Calculated properties

SnGeSi2C4 (Pm) / DFT-PBEsol / calculated energy band gap: 0.9 eV
SnS2 (I-42d), (110) surface, 10.9 Å film / HSE06@PBE / calculated energy band gap: 2.6 eV [observed: bulk SnS2 (P-3m1): band gap = 2.31 eV]
ordered Si0.3125Ge0.6875 (Pm, No. 6) / DFT-PBEsol (remark: doubtful: the gap is so narrow that the bands may be crossed or inverted) / calculated energy band gap: 0.1 eV
zinc-blende GaBi(110) surface, film 6.7 angstroms in thickness / DFT-r2SCAN / calculated energy band gap: 0.0 eV
Mg2CdZnO4 (Pm, No. 6) / HSE06@PBE / calculated energy band gap: 3.0 eV
ordered Hf0.5Ti0.5Si(100) surface (Pmn2_1, No. 31), film 5.5 angstroms in thickness / DFT-r2SCAN / calculated energy band gap: 0.0 eV
GeSiO4 (P-421m), (100) surface, 6.5 Å film / HSEsol / calculated energy band gap: 4.8 eV
ordered Hf0.5Zr0.5Br4 (P2, No. 3) / HSE06@PBE / calculated energy band gap: 4.2 eV
Ta3Ti (Fm-3m), (110) surface, 4.7 Å film / DFT-r2SCAN / calculated energy band gap: 0.0 eV
Pt3TeSSe4, 2D form / DFT-HSE06 / calculated energy band gap: 1.7 eV
zinc-blende ZnSe(110) surface, film 6.0 angstroms in thickness / DFT-HSE06 / calculated energy band gap: 2.9 eV [observed: ZnSe (F-43m): band gap = 2.7 eV (p-type)]
InSbSe2Te, 2D form / HSEsol / calculated energy band gap: 1.1 eV
B3 AlSb(110) surface, film 13.1 angstroms in thickness / DFT-PBEsol / calculated energy band gap: 0.6 eV [observed: bulk AlSb (F-43m): band gap = 1.6 eV]
C14 Laves phase KAu2 (P63/mmc) / PBE+D3 / calculated energy band gap: 0.0 eV
WSSe (P-3m1, No. 164) / DFT-HSE06 / calculated energy band gap: 1.2 eV [observed: WSSe (P3m1): optical gap = 1.9 eV (film, 1 layer, 0 K, photoluminescence)]
ordered NbAs0.5P0.5(010) surface (Imm2, No. 44), film 3.4 angstroms in thickness / DFT-PBE (remark: doubtful: the gap is so narrow that the bands may be crossed or inverted) / calculated energy band gap: 0.1 eV